Computed values

| compound | symmetry | case | functional | result | experiment |
|---|---|---|---|---|---|
| Ag2CdSn3Se2S6 | R-3m | neutral vacancy on the Ag sublattice | r2SCAN+rVV10 | change of the net moment by a vacancy 0.00 μB | - |
| BaAg2SiSeS3 | Cm | - | r2SCAN+rVV10 | theoretical band gap 1.19 eV | - |
| K2FeGeSi2O9 | P2_1/m | - | r2SCAN+U | energy of formation -2.30 eV per atom | - |
| Mo2GeC | R-3m | - | r²SCAN | density 8.54 g/cm³; cohesive energy 5.70 eV/atom; states at Fermi level 0.546 per eV per atom | - |
| YAlBr6 | P-1 | - | r²SCAN | energy of formation -1.70 eV per atom | - |
| Al2GeSb2SiO12 | Cmm2 | - | r2SCAN+rVV10 | shear modulus 150 GPa; Young's modulus 374 GPa | - |
| TlAgZn7Be7S16 | P1 | - | r2SCANh | energy of formation -0.98 eV per atom | - |
| MoP2S | P-1 | - | r²SCAN | net moment 0.00 μB per atom | - |
| pyrochlore Pb2Ta2O7 | Fd-3m | - | r2SCAN+rVV10 | shear modulus 93 GPa; Young's modulus 236 GPa | - |
| Zr2GeSiSe2(001) slab | P-4m2 | slab: large | RPBE | adsorption energy of CO by RPBE -0.08 eV | - |
| Sr3Co2O6 | C2/m | - | r2SCAN+U | net moment 0.00 μB per atom | Sr3Co2O6 (R-3c): saturation moment per atom 0.4091 μB (powder, in a saturating field, SQUID magnetometry) |
| copper(II) pyrovanadate(010) slab | Cmcm | - | r2SCAN+U+rVV10 | surface energy 0.34 J/m² | - |
| CsNO3 | Pnma | (100) surface | r2SCAN+rVV10 | surface energy 0.27 J/m² | - |
| TlSe-type InGaTe2 | - | - | r2SCAN+rVV10 | volume 29.8 Å³ per atom | - |
| La2Pt | Pnma | (101) surface | r²SCAN | surface energy 0.37 J/m² | - |
| Ba2CeThO6 | P2_1/c | - | r²SCAN | volume 17.7 Å³ per atom | - |
| Mg20Sb13 | P-3 | - | r2SCAN+rVV10 | density 4.04 g/cm³; energy above competing phases 31 meV/atom; cohesive energy 2.66 eV/atom; states at Fermi level 0.17 per eV per atom | - |
| GeTa2MoO7(AsO4)2 | P2/c | - | r2SCAN+D4 | energy of formation -2.11 eV per atom | - |
| KNaNb2Te4 | P21/m | - | HSE | theoretical band gap 0.00 eV | - |
| FeSbO3 | P2_1/c | - | r2SCAN+U | density 5.70 g/cm³ | - |
| GdHf16Ta(CN2)9N18 | P3m1 | - | r²SCAN | volume 12.4 Å³ per atom | - |
| BeZn2Si3As6(001) slab | C2 | - | r²SCAN | surface energy 0.90 J/m² | - |
| ZrSb3(001) slab | P2_1/m | - | r2SCAN+D4 | work function 4.34 eV | - |
| trinickel boride(021) slab | Pnma | non-spin-polarized | r2SCAN+rVV10 | surface energy 2.92 J/m² | - |